Calculated properties

- CaMgN$_{4}$Si$_{2}$ (I$\bar{4}$): SevenNet-0 (machine-learned potential) cell volume per atom 12 Å³/atom
- Pb$_{4}$SeTe$_{3}$ (P4/mmm), ε$_{biax}$ = +1.5% in the (110) plane: HSE06 cell volume per atom 34 Å³/atom
- BaRh2GaAs (I4mm), -1% biaxial strain in the (100) plane: r²SCAN DOS near E$_{F}$ (about ±0.2 eV) 0.267 states/eV per atom, elastic strain energy 1.566 meV per atom, average in-plane stress (σ$_{xx}$ + σ$_{yy}$)/2 (tensile > 0) -1.216 GPa
- As$_{3}$PSi$_{2}$Zn$_{2}$ (C2), ε$_{biax}$ = +1% in the (001) plane: LDA elastic strain energy 1.872 meV per atom, average in-plane stress (σ$_{xx}$ + σ$_{yy}$)/2 (tensile > 0) 1.571 GPa
- HT-LiCoO₂: HSE06 calculated band gap 4.2 eV
- MoO$_{12}$W$_{3}$ (P4): r²SCAN (remark: doubtful: the cell and its end members may not have kept one structure) mixing energy relative to WO$_{3}$ and MoO$_{3}$ in the P4/ncc structure 2.991 meV per atom
- CaCsI$_{6}$La (P312): vdW-DF3-opt1 (remark: doubtful: it relaxed to a cell whose proportions differ from the given one's by over 8%) effective mass of electrons 3.19 m_e
- As$_{3}$Ga$_{4}$InP$_{2}$ (R3m): PBEsol calculated minimum direct energy gap 0.536 eV
- Rb₂LiAlF₆ (#164): AM05 formation enthalpy -3.2 eV per atom
- BiNaOTe (P4/nmm): r²SCAN calculated minimum direct energy gap 0.927 eV
- Sc$_{2}$Te$_{3}$ (C2/c): BEEF-vdW cell volume per atom 31 Å³/atom; vs lab value: Sc2Te3 (Fddd): volume = 29.41 Å³/atom (298 K, diffraction)
- Si (C2/m), -1% [100] uniaxial strain: PBEsol (remark: doubtful: the gap is so narrow that the bands may be crossed or inverted) calculated band gap 0.1 eV; vs lab value: unstrained Si (diamond cubic, Fd-3m): band gap = 1.1 eV
- Ga$_{2}$InN$_{3}$ (Imm2), ε$_{biax}$ = +2% in the (100) plane: PET-MAD-S 1.6 (machine-learned potential) elastic strain energy 11.18 meV per atom, average in-plane stress (σ$_{xx}$ + σ$_{yy}$)/2 (tensile > 0) 6.925 GPa
- AlPdZr (Imma): HSE06 cell volume per atom 17 Å³/atom
- Hf2RuSi2 (Immm): HSE06 calculated band gap 0.0 eV
- InN$_{6}$Y$_{5}$ (P2/m): HSE06 theoretical density 6.269 g/cm^3, mean nearest-neighbour distance 2.404 Å, a-axis length 5.940 Å, length of lattice vector b 3.431 Å, c-axis lattice parameter 8.364 Å, lattice parameter β (conventional cell) 90.48 °
- L10 FeNi (P4/mmm), uniaxial strain ∥ [100]: +3%, transverse dimensions constant: LDA DOS near E$_{F}$ (about ±0.2 eV) 0.759 states/eV per atom, average electron speed at the Fermi level 3.804 10⁵ m/s, spin polarization P close to the Fermi level -11.08 %, highest spin magnetic moment among all atomic sites 2.350 μB, axial stress under uniaxial loading (tensile positive) 11.09 GPa; vs lab value: unstrained FeNi (alloy, Fm-3m): ordered moment = 2.6 μB (for Fe, neutron diffuse scattering)
- TiRuIrAl (F-43m): WC (remark: doubtful: the gap is so narrow that the bands may be crossed or inverted) calculated band gap 0.1 eV
- rock-salt GaP (Fm-3m): r2SCAN+rVV10 cell volume per atom 17 Å³/atom; vs lab value: GaP (F-43m): volume = 20.24 Å³/atom (diffraction)
- Al$_{2}$CoCu (Fm$\bar{3}$m): PBEsol Debye temperature derived from elastic moduli 493.1 K
- fcc Cu, (110)-plane biaxial strain: +1.5%, cell clamped out of plane: r²SCAN DOS near E$_{F}$ (about ±0.2 eV) 0.290 states/eV per atom, average electron speed at the Fermi level 11.33 10⁵ m/s, ħω_p (directional average) 9.141 eV, product of resistivity and electron mean free path, averaged over directions 6.704 10⁻¹⁶ Ω m², average in-plane stress (σ$_{xx}$ + σ$_{yy}$)/2 (tensile > 0) 5.217 GPa; vs lab value: unstrained Cu (Fm-3m): plasma energy = 8.4 eV (300 K, infrared Drude fit)
- CaMg$_{6}$Y (P$\bar{6}$m2): HSE06 DOS near E$_{F}$ (about ±0.2 eV) 0.638 states/eV per atom
- BiBrSe (P2$_{1}$/m): DD-r2SCANH+SOC calculated band gap 1.5 eV; vs lab value: BiBrSe (Pnma): optical gap = 1.54 eV (light polarised E perpendicular to c)
- AlGaNa$_{2}$S$_{4}$ (I$\bar{4}$2m): PBEsol formation enthalpy -1.1 eV per atom